Task: estimate the r2SCAN+D3(BJ) result for CdPd7 in #225 (under uniaxial strain of +1.2% in the [110] direction).
Answer: volume per atom 15 Å³ per atom

Q: What does PBE0-1/3+SOC give for BiTeF in #186 ((0001) in-plane biaxial strain of +1%)?
A: The volume per atom is 29 Å³ per atom.

Q: What does PBEsol give for Hf2RhAl3 in R-3m?
A: The volume per atom is 16 Å³ per atom.

Q: What does PBEsol give for SnPb3S2Te2 in #156 (under an applied pressure of 6 GPa)?
A: The volume per atom is 26 Å³ per atom.

Task: estimate the PET-MAD-S 1.6 (machine-learned potential) result for Al2Ga3In2Sb7 in #160.
Answer: volume per atom 31 Å³ per atom

Q: What does MACE-MPA-0 (machine-learned potential) give for ZnV2Te4 in C2/m?
A: The volume per atom is 25 Å³ per atom.

Task: estimate the MS-B86bl result for LaAuAs in P3m1.
Answer: volume per atom 24 Å³ per atom

Q: What does LDA give for CrB-type titanium monoboride?
A: The volume per atom is 10 Å³ per atom.
Experimentally, TiB (Pnma) has a volume of 10.67 Å³/atom (diffraction).

Task: estimate the r2SCAN result for BiAgCaSr in #216.
Answer: volume per atom 30 Å³ per atom

Q: What does SOGGA give for Hg5SSeTe3 in #160 (under uniaxial strain of -2% in the [0001] direction)?
A: The volume per atom is 31 Å³ per atom.

Q: What does PET-OMAD-S+D3(BJ) (machine-learned potential) give for Hg4BeSe5 in #82?
A: The volume per atom is 25 Å³ per atom.

Q: What does Hartree-Fock give for AlScCu2Se4 in #121 ((001) in-plane biaxial strain of +1.5%)?
A: The volume per atom is 27 Å³ per atom.

Task: estimate the Hartree-Fock result for CdAuAgSiS4 in #82.
Answer: volume per atom 25 Å³ per atom

Task: estimate the PBEsol result for NbRhPb in F-43m.
Answer: volume per atom 20 Å³ per atom

Q: What does r2SCAN give for CaSrO2 in #141?
A: The volume per atom is 16 Å³ per atom.

Q: What does PBEsol give for Y3C2 in #164?
A: The volume per atom is 20 Å³ per atom.

Task: estimate the LDA result for WNa3O3F3 in #146 (under uniaxial strain of +1.2% in the [0001] direction).
Answer: volume per atom 13 Å³ per atom

Q: What does PBEsol give for Fe2BaPAs in #42?
A: The volume per atom is 18 Å³ per atom.

Q: What does r2SCAN give for LiCNS in #160?
A: The volume per atom is 20 Å³ per atom.

Task: estimate the WC result for PtRh3 in #221.
Answer: volume per atom 14 Å³ per atom

Task: estimate the PBEsol result for In2Zn2CaBa in #164.
Answer: volume per atom 26 Å³ per atom

Q: What does HSE06 give for Ga3In2P3Sb2 in #160?
A: The volume per atom is 26 Å³ per atom.

Q: What does PET-MAD-S 1.6 (machine-learned potential) give for MgLuAlO4 in Imma (-1% uniaxial strain along [010])?
A: The volume per atom is 11 Å³ per atom.

Task: estimate the MS-B86bl result for Nb2C in P-3m1 (+1.6% biaxial strain in the (10-10) plane).
Answer: volume per atom 14 Å³ per atom